Formula & Symmetry & Case & Theory & Remark & Result & experimental value \\
\hline
ordered Sn$_{0.125}$Si$_{0.375}$Ge$_{0.5}$ & I$\bar{4}$2m & [001]–[110] shear strain: +1.2% & GGA-PBEsol & - & lowest zone-center optical phonon frequency (negative if imaginary) 75.42 cm-1 & - \\
ordered AlP$_{0.75}$As$_{0.25}$ & R3m & - & r2SCAN+D3(BJ) & - & formation enthalpy -0.69 eV/atom & - \\
Ag2 S6 Sn1 W1 & R3 & - & GGA-PBE & doubtful & density of states within about 0.2 eV of the Fermi energy 0.273 states/eV per atom & - \\
ordered GeS$_{0.25}$Se$_{0.5}$Te$_{0.25}$ & Pm & -1% equibiaxial strain in (001) & LDA & - & hole effective mass (harmonic mean over directions) 0.458 m_0 & - \\
I1 Te1 Y1 & - & two-dimensional structure, constrained to the BiTeI lattice & WC+SOC & - & conduction-band effective mass 0.64 m_0 & - \\
CdHgTe2 & P3m1 & -2% uniaxial strain along [11-20] & r²SCAN & - & lowest zone-center optical phonon frequency (negative if imaginary) 21.60 cm-1 & - \\
ordered Sn$_{0.25}$Si$_{0.25}$Ge$_{0.5}$ & P3m1 & - & GGA-PBE & - & lattice parameter along the a axis 4.153 Å; c 6.888 Å; crystallographic density D$_x$ 4.714 g/cc; ⟨d$_{NN}$⟩ 2.495 Å; smallest first-neighbour distance of tin 2.607 Å; longest Sn–X distance (X = first-shell neighbor) 2.690 Å & - \\
S1 Se1 Sn1 & P2$_1$/m & -0.8% equibiaxial strain in (100) & MACE-MPA-0+D3(BJ) (machine-learned potential) & - & V/N 23.6 A^3/atom & - \\
TeO3 & R-3c & +3.38% shear strain between [0001] and [11-20] & PBE+D4 & - & calculated smallest valence-to-conduction band gap at the same k-point 1.364 eV & - \\
HfTiMo2C4 & C2/m & -3% uniaxial strain along [010] & PET-MAD-S 1.6 (machine-learned potential) & - & E(ε) − E(0) 11.12 meV/atom; stress along the uniaxial loading direction (positive for tension) -10.92 GPa & - \\
Ca1 H4 Rb2 & I4/mmm & -3% equibiaxial strain in (110) & rVV10 & - & V/N 19.7 A^3/atom & unstrained Ca1 H4 Rb2 (I4/mmm): volume = 21.43 Å³/atom (diffraction) \\
ordered NiSi$_{0.25}$Ge$_{0.75}$ & Pm & - & GGA-PBE & - & density of states within about 0.2 eV of the Fermi energy 0.282 states/eV per atom & - \\